Simulation summary

With PBE+D3(BJ), we obtain for the point defect Hg_Ga (site 1 of 4) in ordered In0.375Ga0.5Al0.125Se (space group #156) (doped with 8.33% mercury) a computed width of the largest electronic gap close to EF of 0.255 eV and a computed energy of the lowest unoccupied state relative to the highest occupied state of 0.000 eV.
Calculations on a slab cut parallel to the (001) plane of manganese diselenide (thickness of about 9 Å, with substitution of the outermost Se by Te) with DFT-r2SCAN yield a net spin moment of 1.13 μ_B/atom.
Calculations on the point defect Bi_Te (next to 1 Ti and 2 V) in a sheet of VTiTe4 (1 out of 24) with DFT-r2SCAN (remark: doubtful: it includes the strain energy of another functional's geometry) yield an energy of substitution of 1.20 eV.
Calculations on the (0001) surface of rhombohedral Bi (space group R-3m) (3.9 Å film) with DFT-PBEsol yield an EA of 4.22 eV.
Calculations on the neutral point defect V_Co in pyrite cobalt disulphide (cell size N_atoms = 24) with DFT-PBEsol yield an avg. 1NN radial relaxation around the defect (+ outward, − inward) of 0.034 Å and a greatest distance moved by any host atom of 0.070 Å.
With DFT-PBE, we obtain for the (100) surface of WGeSi (space group C2/m) (4.1 Å film) (remark: doubtful: it includes the strain energy of another functional's geometry) a surface energy γ of 1.73 J/m2.
With PBE+D3(BJ), we obtain for an ultrathin sheet of ordered Sb2Se2.5S0.5 (space group #31) (layer number N = 1) (remark: doubtful) an EA of 4.27 eV.
With DFT-r2SCAN, we obtain for the neutral point defect V_Li in CoLiAs (space group #129) (cell size N_atoms = 24) an avg. 1NN radial relaxation around the defect (+ outward, − inward) of 0.002 Å and a greatest distance moved by any host atom of 0.095 Å.
Calculations on MgZnTe2 (space group Pmn21) with PW91 yield a computed band gap of 1.64 eV.
Calculations on NbWSe4 (space group Cm) with DFT-PBE yield a density of states within about 0.2 eV of the Fermi energy of 0.495 states/eV per atom.
With WC, we obtain for ordered MgIn2Sb0.5As0.5 (space group #9) a computed band gap of 0.00 eV.
When AgMg (Pm-3m) is measured, the volume is 17.64 Å³/atom (diffraction). Calculations on B2 AgMg with PET-MAD-S 1.6 (machine-learned potential) yield a V/N of 18.0 Å³ per atom.
With DFT-r2SCAN, we obtain for the point defect B_C (site 2 of 6) in ordered HfTa1.5Nb0.5C3 (space group #6) (1 out of 12) an energy of substitution of 0.57 eV.
With PW91, we obtain for HfZrZn2 (space group P4mm) a density of states within about 0.2 eV of the Fermi energy of 0.678 states/eV per atom.
With DFT-PBEsol, we obtain for ZnHgCdTe3 (space group #44) (remark: doubtful: the gap is so narrow that the bands may be inverted) an average electron effective mass of 0.03 m₀.
With DFT-PBEsol, we obtain for the PdNiSi2(100) surface (space group #4) (t_film = 9.0 Å) a surface energy γ of 1.14 J/m2.
In the lab, SnSSe (alloy, P-3m1) shows a band gap of 1.59 eV (nanostructure, diffuse reflectance). Calculations on a neutral S vacancy (site 1 of 3) in SnSSe (space group P3m1) (36-atom cell) with HSE06@PBE yield a computed width of the largest electronic gap close to EF of 1.085 eV and a computed energy of the lowest unoccupied state relative to the highest occupied state of 1.085 eV.
With revPBE, we obtain for the neutral point defect Cu_i in WTaSi2C4 (space group #156) (32-atom supercell, referenced to the pure elements) (remark: doubtful: it includes the strain energy of another functional's geometry) a formation enthalpy of 2.36 eV.
Calculations on ordered PtGe0.5Si0.5 (space group #11) with DFT (LDA) (remark: doubtful: it includes the strain energy of another functional's geometry) yield a formation energy per atom of -0.63 eV per atom.
Calculations on the chalcopyrite silver gallium disulfide(110) surface (t_film = 4.1 Å) with DFT-PBE yield a surface energy γ of 0.28 J/m2.
Calculations on the ordered Si0.5Ge0.5(010) surface (space group #40) (H-passivated thin film, t = 11.1 Å) with SCAN yield an ionization potential of 4.93 eV.
Calculations on the lutetium disilicate(110) surface (space group #12) (t_film = 5.3 Å) with DFT-PBEsol yield an average nearest-neighbor distance of 1.734 Å, a slab thickness between the outermost nuclei of 4.125 Å and a closest atom–atom distance of 1.630 Å.
With MACE-MPA-0 (machine-learned potential), we obtain for the neutral point defect V_O (site 2 of 3) in ordered Mg0.4Zn0.6O (space group #44) (30-atom supercell, referenced to the pure elements) a formation enthalpy of 5.30 eV.
Calculations on the (10-10) surface of 4H-Ag (space group P63/mmc) (7.6 Å film) with DFT-PBE (remark: doubtful) yield a density of states within about 0.2 eV of the Fermi energy of 0.312 states/eV per atom.